Task: estimate the HSE06 on r²SCAN geometries result for the Si primary knock-on atom (PKA) in Si2N2O (disilicon dinitride oxide) (sinoite-type, a > b > c, 3 N + 1 O coordinated site, 200 atoms, T = 0 K, PKA direction [-0.32 1 -0.84], 36° off the closest bond, passing 1.0 Å from the O atom 3.6 Å ahead, one run with a 61.6 eV recoil) (remark: not checked against measurements).
Answer: stored energy of the relaxed damage 6.48 eV

In experiments on Ni2Si (Pnma), the formation enthalpy is -141 kJ/mol (thermochemical value of Oelsen and Samson-Himmelstjerna).
Q: What does r2SCAN give for Ni2Si (dinickel silicide) (Pnma)?
A: The formation enthalpy is -0.53 eV atom⁻¹.

Task: estimate the HSE06 result for a nitrogen-for-oxygen substitution next to a tantalum-for-hafnium substitution in HfO2 (hafnia) (Pca21) (charge +1, spin 1/2, on the O site with 3 Hf at a mean 2.10 Å, about C1 symmetry, nucleus: O with 3 Hf at 2.03 to 2.15 Å, 2.84 Å from the atom with the most spin) (remark: the electron may be partly the host's own).
Answer: smallest-magnitude principal value of the ¹⁷O hyperfine tensor -3.78 MHz, ¹⁷O principal hyperfine coupling constant (middle by magnitude) -3.86 MHz, largest-magnitude principal value of the ¹⁷O hyperfine tensor -13.4 MHz and core-polarization contribution to the ¹⁷O isotropic hyperfine coupling constant 2.40 MHz

Task: estimate the HSE06 result for oxygen vacancy near the interface of germanium (110) with GeO2 (distance to interface 1 = 4.4 Å, in a-GeO2, Ge coordination number 2) (remark: one site in one model; shallow levels aren't counted).
Answer: thermodynamically stable charge state across the entire band gap of Ge 0.00 e